DFT results

DFT (PBE) run on CuAu-I ordered InGaAs2 (P-4m2), sulfur dopant on an arsenic site, 1 out of 16 finished: lattice constant a = 4.223 Å, cell parameter along the c axis = 5.994 Å, ⟨dNN⟩ (dopant site, 4-fold coordination) = 2.610 Å, relative variation of the volume per atom = 0.326 %
DFT (PBEsol) run on HfTi3Si4 (Pm), As substituting for Si (site 7 of 8), 12.5% As finished: lattice constant a = 6.557 Å, lattice constant b = 3.678 Å, cell parameter along the c axis = 10.08 Å, ⟨dNN⟩ (dopant site, 9-fold coordination) = 2.614 Å, relative variation of the volume per atom = 0.759 %
r2SCAN meta-GGA run on tetragonal silver indium selenide finished: lattice constant a = 6.151 Å, cell parameter along the c axis = 11.87 Å; vs observed: a = 6.104, c = 11.714 Å (powder, X-ray diffraction)
DFT (PBEsol) run on antifluorite Li2Se (Fm-3m) finished: lattice constant a = 5.952 Å, crystal density = 2.924 g/cm³, mean nearest-neighbour (NN) spacing = 2.578 Å, smallest interatomic separation = 2.578 Å; vs observed: a = 6.017 Å (295 K), density = 2.91 g/cm³
DFT (PBEsol) run on Pt3NiSi4 (Cmc21) finished: lattice constant a = 7.052 Å, lattice constant b = 11.74 Å, cell parameter along the c axis = 5.478 Å, crystal density = 11.07 g/cm³, mean nearest-neighbour (NN) spacing = 2.365 Å, mean Ni–neighbor distance (10 nearest neighbors) = 2.585 Å
PBE+D3(BJ) run on 2H β-gallium selenide finished: lattice constant a = 3.774 Å, cell parameter along the c axis = 15.94 Å; vs observed: a = 3.749, c = 15.907 Å
PBE+D3(BJ) run on sulphotsumoite (Bi3Te2S) finished: lattice constant a = 4.323 Å, cell parameter along the c axis = 23.06 Å; vs observed: a = 4.316, c = 23.43 Å (X-ray diffraction)
DFT-LDA run on InGa2N3 (P3m1), germanium dopant on an indium site (site 1 of 2), 1 out of 6 finished: lattice constant a = 3.233 Å, cell parameter along the c axis = 16.05 Å, ⟨dNN⟩ (dopant site, 4-fold coordination) = 1.851 Å, relative variation of the volume per atom = -1.853 %
DFT (PBEsol) run on Cd6S5Se (P3m1) finished: lattice constant a = 4.146 Å, cell parameter along the c axis = 20.27 Å
DFT (PBEsol) run on HgZnSSe (P3m1) finished: lattice constant a = 4.023 Å, cell parameter along the c axis = 6.786 Å
DFT (PBE) run on Li2NaAgS2 (P-4m2) finished: lattice constant a = 4.332 Å, cell parameter along the c axis = 6.059 Å
r2SCAN meta-GGA run on GeSn2N4 (P21/m) finished: lattice constant a = 8.546 Å, lattice constant b = 3.312 Å, cell parameter along the c axis = 8.614 Å, crystal density = 5.708 g/cm³, mean nearest-neighbour (NN) spacing = 1.922 Å, cell angle beta (conventional cell) = 119.1 degrees
DFT (PBE) run on PtNi3Ge2Si2 (Amm2) finished: lattice constant a = 3.401 Å, lattice constant b = 6.434 Å, cell parameter along the c axis = 9.774 Å
DFT (PBEsol) run on rutile titanium dioxide finished: lattice constant a = 4.594 Å, cell parameter along the c axis = 2.941 Å, crystal density = 4.274 g/cm³, mean nearest-neighbour (NN) spacing = 1.943 Å, smallest interatomic separation = 1.943 Å; vs observed: a = 4.584, c = 2.953 Å (rutile), density = 4.25 g/cm³ (rutile)
DFT (PBEsol) run on Hf2Ti2C3N (R-3m) finished: lattice constant a = 3.148 Å, cell parameter along the c axis = 30.50 Å
DFT (PBEsol) run on Co3Ni4Sn4 (P3m1) finished: lattice constant a = 4.183 Å, cell parameter along the c axis = 10.20 Å